Benchmark for Nb14S5 (Pnma)

Volume: calculated: r2SCAN+rVV10 16.33 Å³/atom; r²SCAN 16.45 Å³/atom; PBEsol 16 Å³/atom | expt.: 16.24 Å³/atom (diffraction)